SCAN run on RuNi₂Al₃ (P2/m) finished: density of states N(E) averaged over approximately E_F ± 0.4 eV = 0.385 states/eV per atom
HSE06 hybrid DFT run on ZnCdNi₄O₈ (F-43m) finished: computed E_gap = 0.0 eV
DFT (PBE) run on rock-salt SrS (Fm-3m), (110) surface, 16.9 Å film finished: ionization potential = 4.1 eV
DFT (PBEsol) run on Cd₂ZnS₃ (11-20) (P3m1), 8.1 Å film finished: conduction band minimum below the vacuum level = 4.3 eV
DFT (PBE) run on TaMoN₂ (P6₃/mmc), O_N, 1 in 16 finished: density of states N(E) averaged over approximately E_F ± 0.4 eV = 0.275 states/eV per atom
r2SCAN meta-GGA run on A15 niobium-three-tin (Pm-3n), neutral V_Nb, 32-atom cell, Nb-rich finished: defect formation enthalpy ΔH_f = 2.1 eV
DFT (PBEsol) run on Li₃Ga₂ (R-3m), neutral Ga_Li (next to 8 Ga and 6 Li), 35-atom cell, Ga-rich finished: defect formation enthalpy ΔH_f = 0.2 eV
DFT (PBE) run on TiTaRu₂ (110) (Fm-3m), 6.6 Å film finished: workfunction = 4.5 eV
DFT (PBE) run on InGaAlSb₃ (P3m1) finished: B_0 = 43 GPa
HSE06@PBE run on W₂S₃Se (Pm), freestanding sheet, 2 layers (remark: doubtful) finished: ionization potential = 5.0 eV
DFT (PBEsol) run on Al3GaN4 (Pm-3m), S substituting for N (next to 6 Al), 1 in 16 finished: a-axis lattice constant = 4.179 Å, mean distance between the dopant and its 6 nearest neighbours = 2.265 Å, volume change per atom = 6.048 %
DFT (PBEsol) run on InGaP2 (P3m1) (remark: doubtful: it includes the strain energy of another functional's geometry) finished: enthalpy of formation = -0.3 eV per atom
DFT (PBE) run on Hf, (11-20) film, about 10 Å thick, with Sc for the outermost Hf finished: workfunction = 3.0 eV
r2SCAN+rVV10 run on A15 Nb3Pt (Pm-3n) finished: mean atomic volume = 17 Å^3/atom [experimental value: volume = 16.96 Å³/atom (diffraction)]
DFT (PBEsol) run on Ge3Si5 (Amm2), neutral Ge vacancy (site 1 of 2), under +4.5% of biaxial strain in the (001) plane, 32-atom cell (remark: doubtful) finished: net spin magnetic moment per cell = 0.204 μB, largest single-site spin moment (m_max) = 0.021 μB
vdW-DF-cx run on Zr4CuHg (P4/mmm), (101) surface, 6.2 Å film (remark: doubtful: it includes the strain energy of another functional's geometry) finished: specific surface energy = 2.3 J/m²
DFT (PBE) run on RuPd₂NiGe₂ (100) (P4/nmm), 3.6 Å film finished: density of states N(E) averaged over approximately E_F ± 0.2 eV = 1.017 states/eV per atom
DFT-LDA run on Ta2PdS6 (C2/m), sheet, 1 layer (remark: doubtful: it includes the strain energy of another functional's geometry) finished: enthalpy of formation = -1.0 eV per atom
r2SCAN meta-GGA run on Ba₂TiZrO₆ (P4/mmm) (remark: doubtful) finished: harmonic mean of the directional hole effective masses = 1.290 m₀
optB88-vdW run on SnPt2Se6 (R-3), neutral Se-on-Sn antisite, 36-atom cell finished: density of states N(E) averaged over approximately E_F ± 0.4 eV = 0.202 states/eV per atom
r2SCAN+D3(BJ) run on Sn₂S₃Se (P3m1), Sb_Se, 1 in 4 finished: a-axis lattice constant = 3.692 Å, lattice parameter c = 12.28 Å, mean distance between the dopant and its 3 nearest neighbours = 2.904 Å, volume change per atom = 1.381 %
r2SCAN meta-GGA run on Ni₂ZnGa (110) (P4/mmm), 4.0 Å film finished: workfunction = 4.7 eV
MACE-MPA-0 (machine-learned potential) run on Ga₄AlAs₄Sb (010) (Cm), 6.1 Å film finished: specific surface energy = 0.5 J/m²
PET-OMat-S (machine-learned potential) run on NbNi₂In (110) (P4/mmm), 6.6 Å film finished: specific surface energy = 1.3 J/m²
DFT (PBEsol) run on CuZnSTe (11-20) (R3m), 7.6 Å film finished: specific surface energy = 0.4 J/m²
PW91 run on cobalt metal (Co), film with its surfaces parallel to the (001) planes, about 12 Å thick finished: net spin moment = 1.7 μ_B/atom
r2SCAN meta-GGA run on niobium(IV) selenide (NbSe₂), freestanding sheet, under -0.75% of biaxial strain in its plane finished: workfunction = 5.6 eV
DFT (PBE) run on GaAl₂InO₆ (Pm) finished: conduction-band effective mass = 0.29 m₀
DFT (PBE) run on MgCdZn₃O₅ (R3m), Sn_Cd, 1 in 4 finished: substitution energy = -0.4 eV
DFT (PBE) run on AlGaMgO₄ (R3m), N_O (next to 1 Ga and 3 Mg), 6.25% N finished: a-axis lattice constant = 3.174 Å, lattice parameter c = 25.86 Å, mean distance between the dopant and its 4 nearest neighbours = 2.010 Å, volume change per atom = 1.029 %
DFT (PBEsol) run on Ga₄AsSb₃ (010) (Cm), 10.6 Å film finished: specific surface energy = 0.6 J/m²
DFT (PBE) run on AlGaN2 (P3m1), (11-20) surface, 6.3 Å film finished: average nearest-neighbor distance = 1.853 Å, slab thickness between the outermost nuclei = 4.869 Å, minimum interatomic distance = 1.803 Å